DFT results

Compound	Space group	System	Method	Remark	Calculated E_gap [eV]	measured
Ba2Ca2Au4BiSb3	Cm	-	HSE06	-	0.00	-
In₂BaO₄	P2₁/m, no. 11	-	TPSSh	-	3.24	In2BaO4 (monoclinic, P21/c): band gap = 2.8 eV (powder, diffuse reflectance)
BiCuAg	I4/mmm, no. 139	-	HSEsol	-	0.00	-
Sr₂Si₃O₈	C2/m, no. 12	-	r2SCAN	-	4.41	-
ordered In₀.₆Al₀.₄Sb₀.₄As₀.₆	Imm2, no. 44	-	HSE06	-	0.63	-
ordered W₀.₅Mo₀.₅S₀.₅Se₁.₅	Pm, no. 6	under uniaxial strain of +1.6% in the [010] direction, other dimensions fixed	PBE0@PBE	-	1.99	-
iron distannide (FeSn₂)	Fddd, no. 70	NM calculation	HSE06	-	0.00	-
Sn	R-3m	-	HISS+SOC	-	0.00	Sn (α, Fd-3m): band gap = 0.0 eV (0 K)
SnCd3S4	Pm	-	B3LYP	-	2.01	-
ordered Hg₀.₃₇₅Zn₀.₆₂₅S₀.₇₅Se₀.₂₅	P3m1, no. 156	-0.8% (0001) biaxial strain	HSE06	-	0.68	-
InAl₃Cu₂Ag	Amm2, no. 38	-	LDA	-	0.00	-
ordered MoTaS₁.₅Te₂.₅	P3m1, no. 156	at the lattice parameters of Mo₂V₂S₃Te₅	vdW-DF2	-	0.00	-
Hf2PtS2Se4	Cm	+1% uniaxial strain along [001]	OFR2	-	0.88	-
vanadium arsenide (VAs)	I4₁md, no. 109	-	optB86b-vdW	-	0.00	VAs (Pnma): band gap = 0 eV (metallic, no gap)
wurtzite indium nitride	P6₃mc, no. 186	-	r2SCAN+D4	doubtful: the gap is so narrow that the bands may be crossed or inverted	0.09	band gap = 0.7 eV (approximate)
CH₈AsN₃O₄	P2₁/c, no. 14	under an applied pressure of 2 GPa	rVV10	-	3.43	-
C6H6N2O2	Pna21	-	DSH	-	5.52	-
Rh5PtNi4	P3m1	-1.2% uniaxial strain along [0001]	HSE06	-	0.00	-
ordered Cs₀.₇₅Na₀.₂₅Te	Immm, no. 71	+1.6% axial strain in the [001] direction	B1WC	-	1.19	-
HfTi5C4	P3m1	at 8 GPa	PBEsol	-	0.00	-
Bi2Te3	Fdd2	-	LDA	-	0.25	Bi2Te3 (R-3m): band gap = 0.13 eV (298 K)
CdCrRh4Ga2	P4/mmm	-	LDA	-	0.00	-
Na₄SeO₅	I4, no. 79	at the lattice parameters of Na₄TeO₅	HSE06	-	3.32	-
Zr4N4BrClI2	Ama2	-	HSE06+D3	-	2.33	-
CoNi₇	R3̄m, no. 166	at the lattice parameters of Mn₇Co	HSE06	doubtful: the cell isn't fully relaxed	0.00	-
NiV₃	Pm3̄n, no. 223	-	vdW-DF2	-	0.00	band gap = 0 eV (A15, a metal, no gap)
AgNiB₂Cl₈	P3̄m1, no. 164	-	r2SCAN	-	0.00	-
SrZrWO6	P312	-	LDA	-	3.45	-
BSiPN₄	R3, no. 146	-	SCAN	-	4.76	-
ordered MgP₀.₅Sb₁.₅	Cmc2₁, no. 36	-	PBEsol+D3(BJ)	doubtful: the gap is so narrow that the bands may be crossed or inverted	0.14	-
C₉H₅N	P1̄, no. 2	-	HSE06+D3(BJ)	-	3.82	-
ordered Cd₀.₁₂₅Zn₀.₈₇₅O	P3m1, no. 156	+2% (112̄0) biaxial strain	r2SCAN50	-	4.81	-